## diniobium carbide (Nb₂C) in P3̄m1, No. 164, +0.8% (101̄0) biaxial strain
DFT (r2SCAN) results
mean atomic volume: 14 Å3/atom

## TiNbTa4C6 in C2/m
DFT (r2SCAN) results
enthalpy of formation: -0.8 eV/atom

## NiAuBi3 in P21/m
HISS results
mean atomic volume: 25 Å3/atom

## Lu₄C₂SbAs in P6̄m2, No. 187
MS-PBEl results
density of states within about 0.2 eV of the Fermi energy: 0.269 states/eV per atom

## AgCuIn₂S₄ in I4̄2m, No. 121
mTASK results
calculated lowest direct bandgap: 1.024 eV

## RuCuZn2 in P4/mmm
DFT (r2SCAN) results
bulk resistivity at room temperature: 8 μΩ cm

## Ag₂CuAsO₄ in P1, No. 1
SevenNet-0 (machine-learned potential) results
remark: without LO-TO splitting
top zone-centre optical mode: 734 1/cm

## Ni2CuIn4 in I4/mmm
DFT (r2SCAN) results
enthalpy of formation: -0.1 eV/atom

## TiMoCu in P4/nmm
EAM (force field) results
remark: without LO-TO splitting
top zone-centre optical mode: 261 1/cm

## Ca₂CdAsSb in Cmc2₁, No. 36
DFT (r2SCAN) results
remark: without LO-TO splitting
top zone-centre optical mode: 222 1/cm

## montroydite (mercuric oxide), -1% (001) biaxial strain
rVV10 results
elastic strain energy: 0.867 meV atom⁻¹
mean in-plane stress σ∥ (positive = tensile): -0.810 GPa

## HfPdSi in Pnma, No. 62
DFT (PBEsol) results
mean atomic volume: 16 Å3/atom
measured: volume 16.05 Å³/atom (diffraction)